Simulation summary

[r²SCAN] La2PtH4O2 in Fmmm: atomic volume = 13 Å³ per atom
[GGA-PBEsol] perovskite sodium antimonate in Pnma: atomic volume = 11 Å³ per atom; vs experiment: volume 11.21 Å³/atom (diffraction)
[vdW-DF-cx] NbNS4 in P-1: atomic volume = 23 Å³ per atom
[r²SCAN] NaBa3CoVO8 in P3m1: atomic volume = 16 Å³ per atom